ZnSnSCl₂ [No. 63] (ε_[001] = +0.8%, uniaxial) was studied in r²SCAN+rVV10, where its energy relative to the unstrained structure equals 0.111 meV atom⁻¹ and its uniaxial stress (tension positive) equals 0.287 GPa.
CdS [No. 152] was studied in ωB97X, where its computed minimum vertical band gap equals 6.617 eV. Experiment gives CdS (P63mc) a band gap of 2.4 eV (bulk).
Within MS-PBEl, HfMoVTe6 [P3m1] is found to have a net spin moment of 0.15 μB/atom.
Within LAK, Nb (ε_[001] = -1%, uniaxial) is found to have a mean atomic volume of 18.9 Å³/atom. When unstrained Nb (Im-3m) is measured, the volume is 17.98 Å³/atom (diffraction).
MnCoPd₂Ni₂ [No. 10] (ε_[010] = +1.5%, uniaxial) was studied in hybrid DFT (HSE06) (remark: doubtful), where its mean atomic volume equals 13.7 Å³/atom.
C₈H₈O₂S₂ [No. 2] was studied in r²SCAN+D3(BJ), where its enthalpy of formation equals -0.22 eV atom⁻¹.
Mg₂TiO₄ [No. 74] ((010)-plane biaxial strain: -2.4%) was studied in hybrid DFT (HSE06), where its computed minimum vertical band gap equals 5.117 eV, its energy relative to the unstrained structure equals 12.19 meV atom⁻¹ and its average in-plane stress (tensile positive) equals -7.431 GPa.
Mo3Zn [Pm-3n] was studied in DFT-PBEsol, where its mean atomic volume equals 14.7 Å³/atom.
Ni₃PdPt₄Ga₄ [No. 8] (same cell size and shape as Ni₃PdPt₄Sn₄) was studied in DFT-PBEsol, where its DOS near E_F (about ±0.4 eV) equals 0.744 states/eV per atom.
Within vdW-DF2, BeHg₃S₄ [No. 215] (remark: without LO-TO splitting) is found to have a highest optical phonon frequency at Γ of 396 cm-1.
Within HISS, Ba2VO3 [C2/m] is found to have an electron effective mass m* of 0.70 m_e.
Within r²SCAN-L, Mn2InTaO6 [R3] is found to have a net spin moment of 0.00 μB/atom.
Nb₆MnMg [No. 200] was studied in DFT-PBEsol (remark: doubtful), where its DOS near E_F (about ±0.2 eV) equals 0.656 states/eV per atom.
Within PET-OMat-S (machine-learned potential), Co₆BPb₂ [No. 189] is found to have a C44 of 32.00 GPa and a Poisson's ratio ν_H in the Hill approximation of 0.422.
monoclinic Cu₂SiS₃ was studied in DFT (r2SCAN), where its mean atomic volume equals 17.4 Å³/atom.
TiIrCu4 [F-43m] was studied in hybrid DFT (HSE06), where its mean atomic volume equals 12.6 Å³/atom.